Simulation summary

Compound, Space group, System, Theory, Remark, Result, expt.
TiO₂(001) surface, Pnma, 9.0 Å slab, SCAN, -, valence band maximum below the vacuum level 6.92 eV, "TiO2 (P42/mnm): ionisation energy 7.36 eV (single crystal, (001) face, photoelectron spectroscopy)"
MoSeTe, P-3m1, "two-dimensional structure, 4-layer stack", vdW-DF-cx, -, conduction band minimum below the vacuum level 3.74 eV, -
HfZrTaSe6, -, "neutral Se vacancy (next to 2 Hf and 1 Ta) in a sheet, 27-atom cell", PBEsol, -, average DOS within approximately ±0.4 eV of the Fermi level 0.434 states/eV per atom, -
NbHf₂VO₈, I-4, -, PBE0+D3(BJ)-ATM, -, theoretical band-gap energy 3.42 eV, -
TiHfO₄, P2₁2₁2, "Nb replacing Ti, substitution level 1/4", r2SCAN, doubtful, energy of substitution 1.65 eV, -
Nb₂AsP, Imm2, -, PBEsol, doubtful, average DOS within approximately ±0.2 eV of the Fermi level 0.173 states/eV per atom, -
Bi₂ZnCdK₂(11-20) surface, P-6m2, 4.8 Å slab, r2SCAN, -, conduction band minimum below the vacuum level 2.41 eV, -
ZnSrNF(100) surface, P4/nmm, 3.7 Å slab, AM05, -, theoretical Eg (direct) 1.163 eV, -
Ga₃InO₆, R3, -, PBEsol, -, theoretical band-gap energy 1.81 eV, (In0.25Ga0.75)2O3 (alloy): band gap 4.55 eV (PLD film)
InGaO3, R3c, "neutral Ga vacancy, 40-atom cell", PBEsol, -, net spin magnetization integrated over the cell 2.999 μ_B; max. atomic spin moment ms 0.327 μ_B, -
AlSc₃Y₂N₆(010) surface, C2/m, 14.6 Å slab, r2SCAN, -, conduction band minimum below the vacuum level 2.08 eV, -
ZnMg₂O₃, C2/m, "Au replacing Mg (site 1 of 2), substitution level 1/12", PBE0@PBE, -, theoretical electronic gap between occupied and empty levels 2.520 eV; net spin magnetization integrated over the cell 1 μ_B; max. atomic spin moment ms 0.472 μ_B, -
CrB-type CaSi(100) surface, Cmcm, 9.0 Å slab, PBEsol, -, average DOS within approximately ±0.2 eV of the Fermi level 0.547 states/eV per atom, -
InGaN2, -, "(11-20) film, about 8 Å thick (on the ordered crystal's own axes), with Bi for the outermost In", PBEsol, -, conduction band minimum below the vacuum level 3.25 eV, -
ZrHfO₄, I4₁/a, "Y replacing Zr, substitution level 1/4", PBEsol, doubtful, energy of substitution 2.24 eV, -
Sn₂SiGe, Imm2, -, HSE06, doubtful: it includes the strain energy of another functional's geometry, excess enthalpy over a mechanical mixture of Imm2 SnGe and Imm2 SnSi 4.930 meV atom⁻¹, -